Computed values

With PET-OMat-S (machine-learned potential), we obtain for Ni3Cu2Al5 (P4/mmm) (remark: without LO-TO splitting) a highest Γ-point phonon frequency of 352 cm^-1.
With DFT-LDA, we obtain for orthorhombic InS a volume of 22.2 A^3/atom. Experimentally, InS (Pnnm) has a volume of 23.29 Å³/atom (diffraction).
Calculations on the (110) Heusler MnCo2Si surface (Fm-3m, #225) (film thickness 5.8 Å) with DFT-LDA yield an E_surf of 2.54 J/m2.
With DFT (PBE), we obtain for Ge substituting for Al (site 2 of 3) in Ga4Al3As7 (Cm) (1 in 6) an a-axis length of 17.77 Å, a b-axis length of 4.093 Å, a lattice parameter c of 10.00 Å, a ⟨dNN⟩ (dopant site, 4-fold coordination) of 2.551 Å and an atomic volume change ΔΩ/Ω0 of 1.210 %.
With PBE+D3(BJ), we obtain for an As-for-Se substitution (site 2 of 2) in In4TeSe2S (P3m1, #156) (12.5% As substitution) an a-axis length of 4.077 Å, a lattice parameter c of 16.59 Å, a ⟨dNN⟩ (dopant site, 3-fold coordination) of 2.606 Å and an atomic volume change ΔΩ/Ω0 of 0.071 %.
With DFT (PBEsol), we obtain for an In-for-Ge substitution in Sn2Si5Ge (P3m1, #156) (substitution level 1/4) (remark: doubtful) an electronic density of states near the Fermi level (within about 0.4 eV) of 0.116 states/eV per atom.
Calculations on a neutral Se-site vacancy in SnZrS3Se (P3m1, #156) (24 atoms/cell) with PBE+D3(BJ) yield a calculated E_gap (HOMO-LUMO) of 0.196 eV.
Calculations on a vanadium-for-Si substitution (site 1 of 2) in GeSi2N4 (Cc, #9) (substitution level 1/8) with mBJ yield a net μ_spin per cell of 1 Bohr magnetons and a maximum site-projected spin moment of 0.878 Bohr magnetons.
With DFT (PBE), we obtain for SnGe3SeTe3 (P1, #1) (biaxially strained by -1% in the ordered crystal's own (001) plane) an a-axis length of 4.189 Å, a b-axis length of 7.336 Å and a lattice parameter c of 7.715 Å.
With r2SCAN meta-GGA, we obtain for a Pb-for-Al substitution (site 1 of 2) in AlGaInN3 (P3m1, #156) (substitution level 1/6) (remark: doubtful: the moment doesn't fit the electron count, so bands are partly filled on this k-mesh) a net μ_spin per cell of 0.875 Bohr magnetons and a maximum site-projected spin moment of 0.145 Bohr magnetons.
Calculations on a S-for-N substitution in SnCu4N4 (P-43m, #215) (substitution level 1/16) with DFT-LDA (remark: doubtful: it includes the strain energy of another functional's geometry) yield a ΔE_sub of -1.75 eV.
With DFT (PBEsol), we obtain for a neutral Sn-site vacancy (site 2 of 2) in Sn3SiO8 (Immm, #71) (36-atom supercell, elemental reference states) (remark: doubtful) a defect formation energy of 10.84 eV.
With DFT (PBEsol), we obtain for TiHfGeSi3 (C2, #5) a volume of 15.2 A^3/atom.
With DFT (PBE), we obtain for CrTiSe2 (P-3m1, #164) a total magnetic moment per atom of 0.93 μB per atom.
Calculations on Mo2TiHf5N4 (C2, #5) with optB88-vdW yield a calculated band-gap energy of 0.00 eV.
Calculations on a (001)-oriented surface of strontianite (SrCO3) (film thickness 16.8 Å) with DFT (PBEsol) yield a VBM depth below vacuum of 4.49 eV.
Calculations on the (11-20) ZnMgSe2 surface (R3m, #160) (film thickness 4.0 Å) with RPBE yield an E_surf of 0.26 J/m2.
Calculations on the (010) SnGeN2 surface (Ima2, #46) (film thickness 11.7 Å) with WC yield a calculated Eg (direct) of 1.138 eV.
Calculations on the (001) PtCoSi2 surface (P21, #4) (film thickness 9.4 Å) with DFT (PBEsol) yield a WF of 5.08 eV.
With PBE+D3(BJ), we obtain for Mg7Li (P-6m2, #187) (with +0.5% equibiaxial strain applied parallel to (0001)) an electronic density of states near the Fermi level (within about 0.4 eV) of 0.398 states/eV per atom.
Calculations on Pb substituting for As (next to 3 Ca and 6 Cd) in Ca2Cd2AlAs (P-6) (1 in 6) with DFT (PBEsol) yield an electronic density of states near the Fermi level (within about 0.4 eV) of 0.274 states/eV per atom.
Calculations on the (11-20) BiIn2 surface (P-6m2, #187) (film thickness 5.4 Å) with r2SCAN meta-GGA (remark: doubtful: it includes the strain energy of another functional's geometry) yield an E_surf of 0.22 J/m2.
Calculations on the (100) MnP-type RhGe surface (film thickness 5.7 Å) with optB88-vdW (remark: doubtful) yield a WF of 4.95 eV.
Calculations on the (11-20) SnGe5 surface (P3m1, #156) (film thickness: 6.3 Å, termination: H) with DFT (PBE) yield an electron affinity (EA) of 3.71 eV.
Calculations on a neutral O-site vacancy (site 7 of 10) in InAlMg2P2O10 (P21, #4) (32-atom supercell, elemental reference states) with SevenNet-0 (machine-learned potential) yield a defect formation energy of 4.08 eV.
With DFT (PBEsol), we obtain for a neutral Ni-site vacancy in Al3NiCoIr (P4mm, #99) (24 atoms/cell) an electronic density of states near the Fermi level (within about 0.4 eV) of 0.392 states/eV per atom, a spin polarization ratio near the Fermi energy of 7.54 %, a net μ_spin per cell of 1.378 Bohr magnetons and a maximum site-projected spin moment of 0.395 Bohr magnetons.
Calculations on a neutral La-site vacancy in LaSbTe (P4/nmm, #129) (24 atoms/cell) with DFT-LDA (remark: doubtful) yield an electronic density of states near the Fermi level (within about 0.4 eV) of 0.508 states/eV per atom.
With DFT (PBEsol), we obtain for NbTaN2 (Pc, #7) a K0 of 351 GPa.
Calculations on RbCs3As4O8 (Pm, #6) with DFT (PBEsol) yield a me* of 2.45 m0.
With PBE+D3(BJ), we obtain for the (11-20) Al5PAs4 surface (R3m, #160) (film thickness 8.0 Å) (remark: doubtful: it includes the strain energy of another functional's geometry) an E_surf of 0.98 J/m2.
Calculations on NbW (Cmme) with DFT (PBE) yield an a-axis length of 3.230 Å, a b-axis length of 4.575 Å, a lattice parameter c of 9.215 Å, a mass per unit volume of 13.50 g cm⁻³, an average distance from each atom to its closest neighbor of 2.760 Å and a closest atom–atom distance of 2.719 Å.
With DFT (PBE), we obtain for Al substituting for Mo in NbMoSe2Te2 (P3m1) (1 in 4) (remark: doubtful: it includes the strain energy of another functional's geometry) a ΔE_sub of 1.43 eV.